DFT results

| crystal | space group | system | theory | remark | volume [Å³/atom] | measured |
|---|---|---|---|---|---|---|
| ordered Sc0.5In0.25Al0.25N | P2/m | - | PBEsol | - | 10.8 | - |
| C4HfNb3 | Pm-3m | - | LDA | - | 11.1 | - |
| ordered NbGa0.5Al1.5 | R-3m | at p = 9 GPa | r²SCAN+SOC | - | 14.8 | - |
| Pd3Zn | Pm-3m | - | SCAN | - | 14.4 | - |
| AsCo2O8P | P-1 | - | r²SCAN+D3(BJ) | - | 9.9 | - |
| strontium monosulfide (SrS) | R3m | - | PBEsol | - | 26.9 | SrS (Fm-3m): volume = 27.27 Å³/atom (diffraction) |
| BiCa2Sb2 | Immm | (100)-plane biaxial strain: +1.2% | rev-vdW-DF2 | - | 31.5 | - |
| Ag2AuNb | I4/mmm | - | PBEsol | - | 16.8 | - |
| Ru3Zr5 | P4/mmm | - | r²SCAN+SOC | - | 18.6 | - |
| ordered PbSe0.8Te0.2 | R-3m | - | HSE06 | - | 30.4 | - |
| AlGa3O4 | C2 | - | r2SCAN | - | 13.2 | - |
| ordered Rb0.5K0.5AuC2 | P-4m2 | - | LDA | - | 23.2 | - |
| BaBeCaN2 | Cmcm | - | LAK | - | 18.1 | - |
| boron monophosphide (BP) | P-6m2 | under uniaxial strain of -2% in the [1-100] direction | rVV10 | - | 16.3 | unstrained BP (F-43m): volume = 11.77 Å³/atom (diffraction) |
| ordered Mg0.2Cd0.2Zn0.6S | R3m | (0001)-plane biaxial strain: -1% | r²SCAN+D4 | - | 20.8 | - |
| Al4Cu2MoNb | P-4m2 | - | LDA | - | 14.2 | - |
| Na2MgSiSe4 | I-42m | - | MACE-MPA-0 (machine-learned potential) | - | 24.1 | - |
| F2O6SeTeTl2 | Pm | - | SevenNet-l3i5+D3(BJ) (machine-learned potential) | - | 16.9 | - |
| RuTi3Zn4 | P4/mmm | - | r2SCAN | - | 14.9 | - |
| CsSrBiBr6 | P312 | -0.8% biaxial strain in the (11-20) plane | r2SCAN | - | 44.9 | - |
| Co5Cu4La2Ni | Cmmm | - | r2SCAN | - | 14.9 | - |
| MAX-phase CGaV2 | - | - | HSE06 | - | 11.6 | - |
| MgCd4O5 | I4/m | - | HSE06 | - | 12.4 | - |
| Cs2S2Te | Cmc21 | - | PET-OMat-S (machine-learned potential) | - | 39.0 | - |
| InNbRu2 | Fm-3m | - | r2SCAN | - | 15.9 | - |
| ordered In0.5Al0.5P0.75As0.25 | R3m | - | HSE06 | - | 23.6 | - |
| herzenbergite (stannous sulfide) | - | (100)-plane biaxial strain: -2% | PET-OMAD-S (machine-learned potential) | doubtful: it relaxed to a cell whose proportions differ from the given one's by over 8% | 22.7 | unstrained SnS (Pnma): volume = 24.19 Å³/atom (diffraction) |
| eta-AuSn4 | Ccce | - | MACE-MPA-0 (machine-learned potential) | - | 26.2 | AuSn4 (Aea2): volume = 24.84 Å³/atom (diffraction) |
| Cl6CsInKLi | P3m1 | - | r2SCAN | - | 28.1 | - |
| ordered PbS0.25Se0.5Te0.25 | P2/m | (001)-plane biaxial strain: -0.8% | optB88-vdW | - | 30.9 | - |
| ordered Hf0.5Ti1.5CN | I4/mmm | - | HSE06 | - | 10.3 | - |
| chalcopyrite copper indium selenide | I-42d | at p = 1 GPa | PET-OMat-S (machine-learned potential) | - | 24.9 | CuInSe2 (I-42d) at ambient pressure: volume = 24.29 Å³/atom (diffraction) |